Calculated properties

Ti4AuZn (P4/mmm)
functional: GGA-PBEsol
calculated energy gap: 0.00 eV

intermetallic W6MoSn (Pm-3, No. 200)
functional: HSE
calculated energy gap: 0.00 eV

ordered TiSi0.5Sn0.5 (I-4m2, No. 119)
functional: r²SCAN
calculated energy gap: 0.00 eV

GeI2 (P3m1)
functional: optB86b-vdW
calculated energy gap: 1.93 eV
experiment: GeI2 (P-3m1): band gap 2.59 eV (optical measurement)

potassium indium molybdenum oxide KInMo2O8 (P-3m1, No. 164)
functional: HSE
calculated energy gap: 5.82 eV

HfVCN (P-6m2, No. 187), at the lattice parameters of HfNbCN
functional: HSE
calculated energy gap: 0.00 eV

Hf2ZrAu3Ag3Zn3 (Imm2)
functional: GGA-PBEsol
calculated energy gap: 0.00 eV

ordered Cd0.25Hg0.75Te (I-42m, No. 121)
functional: HISS
calculated energy gap: 0.65 eV

strontium yttrium fluoride SrY2F8 (C2/m, No. 12), uniaxially strained by -1.5% along [001], zero transverse strain
functional: HISS
calculated energy gap: 10.61 eV

InAl2PAs2 (I-4m2), -2% uniaxial strain along [110]
functional: HSE
calculated energy gap: 1.88 eV

magnesium nickel nitride Mg2NiN2 (C2/m, No. 12), +1.5% (001) biaxial strain
functional: PBEsol+DMFT
calculated energy gap: 0.00 eV

Y4SeS3Te2 (C2)
functional: RS-DDH
calculated energy gap: 2.67 eV

BaCa2Ta2O8 (R3m)
functional: DD-RSH-CAM
calculated energy gap: 7.24 eV

CsAgCaTe2 (I-4m2)
functional: MS2
calculated energy gap: 2.00 eV

Li3TaSe2Te2 (Cmm2, No. 35)
functional: r2SCAN+D3(BJ)
calculated energy gap: 2.24 eV

gallium aluminum phosphide GaAl2P3 (Imm2, No. 44)
functional: PBE0
calculated energy gap: 2.93 eV

intermetallic YLaNi4Ga2 (P-6m2, No. 187)
functional: r²SCAN
calculated energy gap: 0.00 eV

MgZn2S2Se (P3m1, No. 156)
functional: GW (G₀W₀@HSE06)
calculated energy gap: 3.46 eV

calcium perrhenate (P-3m1, No. 164)
functional: r2SCAN+D3(BJ)
calculated energy gap: 4.43 eV

Ba3NiO4 (I4/mmm), on the lattice of Ba3PtO4
functional: GGA-PBEsol
calculated energy gap: 1.23 eV

ordered In0.8Al0.2As0.8Sb0.2 (R3m, No. 160)
functional: HSE
calculated energy gap: 0.52 eV

rubidium calcium chloride RbCa2Cl5 (Immm, No. 71), applied [010]–[100] shear of +2.4%
functional: HSE
calculated energy gap: 6.15 eV

ZrPt3S8 (P-3m1), on the lattice of Hf3ZrS8
functional: rev-vdW-DF2
calculated energy gap: 0.73 eV

ordered AgBTe0.5SSe0.5 (C2, No. 5), +1.2% (001) biaxial strain
functional: RS-DDH
calculated energy gap: 1.90 eV

Pd2In3 (P-3m1), +1.2% uniaxial strain along [0001]
functional: r²SCAN
calculated energy gap: 0.00 eV

ordered GeS0.2Se0.4Te0.4 (Cm, No. 8)
functional: HSE12s
calculated energy gap: 0.59 eV

intermetallic MnIr2Ga (P4/mmm, No. 123)
functional: PBEsol+SOC
calculated energy gap: 0.00 eV

hafnium gallium carbide Hf6Ga2C (P4/mmm, No. 123), at the lattice parameters of Ti6Ga2C
functional: HSE
calculated energy gap: 0.00 eV

lead zinc selenide Pb2ZnSe3 (Cc, No. 9)
functional: MVS
calculated energy gap: 1.21 eV

ZrV2S3Se3 (P3m1, No. 156)
functional: M06-SX
calculated energy gap: 0.00 eV

HfCu6Ga (P4/mmm)
functional: LAK
calculated energy gap: 0.00 eV

potassium sodium arsenide K2NaAs (F-43m, No. 216)
functional: HSEsol
calculated energy gap: 1.10 eV